DFT results

LDA predicts that Ni7Al2Ga2 (P-6m2) (-3% biaxial strain in the (0001) plane, other dimensions held) has a density of states N(E) averaged over approximately EF ± 0.4 eV of 0.568 states/eV per atom. GW (G₀W₀@PBE) gives C40 chromium disilicide (at 4.5 GPa) a calculated lowest direct bandgap of 0.727 eV. Measurements on CrSi2 (P6222) at ambient pressure find a smallest direct gap of 0.67 eV (optical absorption). PBE+D3(BJ) predicts that Ti2N2ClBr (Pmm2) (+1.5% biaxial strain in the (001) plane, other dimensions held) has an average distance from each atom to its closest neighbor of 2.183 Å, a shortest center-to-vertex distance in the N coordination polyhedron of 2.006 Å and a maximum first-shell bond length around nitrogen of 2.027 Å. r²SCAN predicts that LiCuCl2 (R-3m) has a hole effective mass (harmonic mean over directions) of 2.037 m0. GGA-PBEsol gives spinel nickel chromite (Fd-3m) (+1.5% biaxial strain in the (001) plane) an average volume per atom of 10.0 Å^3/atom. When unstrained NiCr2O4 (Fd-3m) is measured, the volume is 10.24 Å³/atom (302 K, diffraction). r²SCAN predicts that KFeBr4 (P4/mmm) has an average volume per atom of 35.3 Å^3/atom. GGA-PBEsol predicts that Ti2CN (P-3m1) (+0.75% uniaxial strain along [0001]) has a density of states N(E) averaged over approximately EF ± 0.2 eV of 0.423 states/eV per atom and a mean Fermi speed of 3.721 10⁵ m/s. r2SCAN+D3(BJ) gives NbPtTe4 (P2/m) an a of 6.016 Å, a unit-cell parameter b of 3.874 Å, a cell length c of 6.961 Å, a theoretical density of 8.171 g/cm^3, an average distance from each atom to its closest neighbor of 2.728 Å and a β (conventional cell) of 90.44 deg. GGA-PBEsol gives FePtPd6 (P4/mmm) a theoretical density of 12.90 g/cm^3, an average distance from each atom to its closest neighbor of 2.692 Å, an a of 3.853 Å, a cell length c of 7.711 Å and a mean distance d_avg of the 12 nearest atoms from the Pd site of 2.725 Å. r²SCAN predicts that In4Ga3PAs6 (R3m) (-0.5% uniaxial strain along [0001]) has a strain energy Es of 0.258 meV/atom and a stress along the uniaxial loading direction (positive for tension) of -0.598 GPa. GGA-PBEsol gives Li2W2O7 (lithium ditungstate) (P-1) (-2% biaxial strain in the (001) plane) an average volume per atom of 12.1 Å^3/atom. Experiment gives unstrained Li2W2O7 (P-1) a volume of 12.26 Å³/atom (diffraction). GGA-PBEsol gives Si7C (P-43m) (+3% uniaxial strain along [001]) a density of states N(E) averaged over approximately EF ± 0.2 eV of 0.066 states/eV per atom.